First-principles data

crystal, space group, case, functional, remark, result, measured
hexagonal LiO, No. 194, -1.5% uniaxial deformation along [1-100], AM05, -, mean electron effective mass 0.89 m_e, -
BaCaNH, P63mc, -, HSE06+BSE, -, binding energy of the lowest direct exciton 0.445 eV; energy of the lowest bright exciton 2.373 eV; onset of strong absorption (10 per μm) 2.282 eV, -
Y2Ni4AlGe3 (yttrium nickel aluminum germanide), No. 115, -, DFT-PBEsol, -, formation energy -0.8 eV/atom, -
CO2-III, -, +1.2% uniaxial deformation along [100], rev-vdW-DF2, -, volume 14 Å³/atom, "unstrained CO2 (Pa-3): volume = 14.82 Å³/atom (150 K, diffraction)"
Na4HClBr2, No. 10, -, DFT-r2SCAN, -, formation energy -1.5 eV/atom, -
Hf2Nb3MoN6 (hafnium niobium molybdenum nitride), No. 38, -, MS-PBEl, -, density of states within about 0.4 eV of the Fermi level 0.329 states/eV per atom, -
PtCu3, Pm-3m, -, DFT-r2SCAN, doubtful, mean Fermi velocity 5.547 10⁵ m/s, -
B20 PtAl, P213, -2.4% uniaxial strain along [001], DFT-HSE06, -, volume 14 Å³/atom, -
CoRuNi16 intermetallic, No. 12, -, MACE-MPA-0 (machine-learned potential), -, bulk modulus 216 GPa, -
LiNO3, No. 167, -, SevenNet-0+D3(BJ) (machine-learned potential), -, volume 10 Å³/atom, -
Al2SeSCl2, No. 6, -, r2SCAN+D3(BJ), -, volume 24 Å³/atom, -
Mn3SnGe2 (manganese tin germanide), No. 191, -, DFT-PBEsol, without LO-TO splitting, highest zone-center phonon frequency 317 cm-1, -